DFT results

AuMn2C (space group #166), (11-20)-oriented surface, slab thickness = 5.8 Å / HSE03 (remark: doubtful) / work function: 4.01 eV
Cu2Sr5O8 (space group #139), neutral oxygen-site vacancy (V_{O}), pure-element reservoirs, 45-atom supercell / r2SCAN+D3(BJ)-ATM (remark: doubtful: it includes the strain energy of another functional's geometry) / formation energy: 2.79 eV
Ga2BAs2Sb (space group #44) / PBEsol / lowest optical phonon at the zone centre (negative if imaginary): 75.82 cm⁻¹
AlGaZn2Ca (space group #44), (100)-oriented surface, slab thickness = 12.2 Å / r2SCAN (remark: doubtful) / density of states within about 0.2 eV of the Fermi level: 0.392 states/eV per atom
SnInZn2Ba (space group #129), (100)-oriented surface, slab thickness = 9.3 Å / PBEsol / surface energy: 0.78 J/m²
Ge4Si11C (space group #8) / MS0 / density of states within about 0.4 eV of the Fermi level: 0.022 states/eV per atom
NbCs2Cl4I2 (space group #139), (100)-oriented surface, slab thickness = 11.6 Å / PET-OMat-S (machine-learned potential) / surface energy: 0.05 J/m²
Ta2Nb2Ru (space group I4/mmm), (110) surface, 4.5 Å film / r2SCAN / work function: 4.48 eV
SnZnSc (space group #62), (100)-oriented surface, slab thickness = 13.3 Å / r2SCAN+D3(BJ)-ATM / work function: 4.39 eV
D019 GaFe3 (space group #194), substitutional platinum impurity at the iron site (Pt_{Fe}), 8.33% Pt-doped / HSE06 / density of states within about 0.4 eV of the Fermi level: 0.356 states/eV per atom / spin polarisation near the Fermi level: -30.19 % / net spin moment of the cell: 32.24 μB / largest spin moment on one atom: 3.191 μB
Cu2MgSiS4 (space group #31), substitutional selenium impurity at the magnesium site (Se_{Mg}), on 1 of 4 sublattice sites / ωB97X / calculated widest gap near the Fermi level: 6.942 eV / calculated gap between filled and empty levels: 6.942 eV [expt.: undoped Cu2MgSiS4 (Pmn21): band gap = 3.2 eV (powder, UV/Vis/NIR diffuse reflectance)]
Zr2Hf2N3 (space group #160), neutral nitrogen-site vacancy (V_{N}) (next to 3 Hf and 3 Zr), pure-element reservoirs, 28-atom supercell / PBEsol / formation energy: 3.53 eV
SnZnBa (space group #194), (11-20)-oriented surface, slab thickness = 4.6 Å / PBEsol / surface energy: 0.71 J/m²
LiGeBiTe3 (space group #156) / PBEsol / lowest optical phonon at the zone centre (negative if imaginary): 54.47 cm⁻¹
rhombohedral BiBaO3, substitutional zirconium impurity at the barium site (Zr_{Ba}), on 1 of 8 sublattice sites / PBEsol / substitution energy: -1.71 eV
Cd2MgS3 (space group #71), (010)-oriented surface, slab thickness = 10.7 Å / rev-vdW-DF2 / ionization potential: 5.37 eV
Sc5As4Se (space group #87) / HSE06 / calculated band gap: 0.00 eV
V3Mo (space group Fm-3m), neutral Mo vacancy, 32-atom cell, V-rich / HSE06 (remark: doubtful: it includes the strain energy of another functional's geometry) / formation energy: 3.30 eV
Cr6AlP (space group Pm-3), Cu substituting for Cr, 1 in 24 / GAM / density of states within about 0.4 eV of the Fermi level: 0.754 states/eV per atom
Al2InBAs4 (space group #160), neutral antisite boron on the arsenic sublattice (B_{As}) (next to 3 Al and 1 In), pure-element reservoirs, 32-atom supercell / MACE-MPA-0 (machine-learned potential) / formation energy: 2.24 eV
CuK2O2 (space group #139) / SevenNet-0 (machine-learned potential) / lowest optical phonon at the zone centre (negative if imaginary): 79.88 cm⁻¹
VMo3S3Se5 (space group #156) / HSE06 / density of states within about 0.4 eV of the Fermi level: 0.108 states/eV per atom / spin polarisation near the Fermi level: 19.96 % / largest spin moment on one atom: 1.186 μB
thortveitite-type In2Ge2O7 (space group C2/m), Be substituting for In, 1 in 6 / r2SCAN / net spin moment of the cell: 1 μB / largest spin moment on one atom: 0.152 μB
Pt2FeTi (space group #139) / PBEsol / bulk modulus: 233 GPa
ReSrO3 (space group #12), (110)-oriented surface, slab thickness = 15.6 Å / MACE-MPA-0 (machine-learned potential) / surface energy: 0.77 J/m²
ZnAuPdMg (space group #216) / HSE06 (remark: doubtful: it includes the strain energy of another functional's geometry) / formation energy: -0.61 eV per atom
Ga3Co4Ta (space group #139), (100)-oriented surface, slab thickness = 4.1 Å / r2SCAN / mean distance to the nearest neighbour: 2.451 Å / distance between the film's outermost nuclei: 2.654 Å / shortest distance between two atoms: 2.441 Å
Al5TaTi4 (space group #10), (110)-oriented surface, slab thickness = 7.7 Å / optB88-vdW / work function: 4.06 eV
chalcopyrite ZnSiAs2 (space group #122), substitutional gold impurity at the zinc site (Au_{Zn}), on 1 of 16 sublattice sites / r2SCAN / substitution energy: 1.55 eV
Ag2PdSn (space group P-6m2) / HLE17 / density of states within about 0.2 eV of the Fermi level: 0.376 states/eV per atom / mean Fermi velocity: 9.021 10⁵ m/s
MnSi2, thin (001)-oriented layer, thickness ≈ 15 Å, Sn substituted for the outermost Si / HSEsol (remark: doubtful) / work function: 4.81 eV
TiPd2 (space group I4/mmm), Cd substituting for Ti, 1 in 9 / r2SCAN / lattice constant a: 3.245 Å / lattice constant c: 8.748 Å / mean distance from the doped site to its 14 nearest neighbours: 2.922 Å / change in volume per atom: 0.853 %